Calculated properties

ordered Sn$_{0.8}$Si$_{0.2}$ in P2/m, #10 by r2SCAN meta-GGA => volume 32.1 Å³ per atom
AlNb$_{3}$O$_{6}$ in P6$_{3}$22, #182 by r2SCAN meta-GGA => formation energy -2.71 eV per atom
ordered Ba$_{0.25}$Sr$_{1.75}$TiTcO$_{6}$ in P4/mmm, #123 by HSE06 hybrid DFT => calculated least direct gap 2.69 eV
W$_{4}$MnSi$_{2}$ in C2/c, #15 by r2SCAN meta-GGA => largest atomic moment 2.77 μB, magnetisation 0.03 T, size of the spin polarisation at Fermi level 2 %, lead of parallel spins over the best other order -32 meV per magnetic atom
Tl$_{4}$SiO$_{4}$ (thallium orthosilicate) in I4$_{1}$/a, #88 by HSE06 hybrid DFT => calculated band gap 3.06 eV
GeS3 in C2221 by r2SCAN+rVV10 => net magnetic moment 0.00 μB per atom
CrIr$_{2}$O$_{7}$ in P2$_{1}$, #4 by r2SCAN+rVV10 => density 7.06 g/cm³, energy above competing phases 126 meV/atom, cohesive energy 5.05 eV/atom, states at Fermi level 0.29 per eV per atom
MgVSiO$_{4}$ in P4$_{1}$22, #91 by r2SCAN meta-GGA => density 4.12 g/cm³, energy above competing phases 31 meV/atom, cohesive energy 6.02 eV/atom
Li$_{7}$Ag$_{3}$Ga$_{2}$Sn$_{4}$ in P-43m, #215 by r2SCAN+rVV10 => volume 17.8 Å³ per atom
ordered In$_{0.25}$Ga$_{0.75}$N in P6$_{3}$mc, #186 by HSE06, with r2SCAN's spin-orbit correction => calculated band gap in the cell 2.32 eV [lab value: In0.25Ga0.75N (alloy, P63mc): band gap = 2.55 eV (film, 105 nm, 295 K, optical transmission)]
Ta$_{2}$WC$_{3}$ in P-3m1, #164 by r2SCAN meta-GGA => volume 10.8 Å³ per atom
MnRh$_{3}$Sb$_{4}$ in Pmna, #53 by r2SCAN+rVV10 => calculated band gap 0.00 eV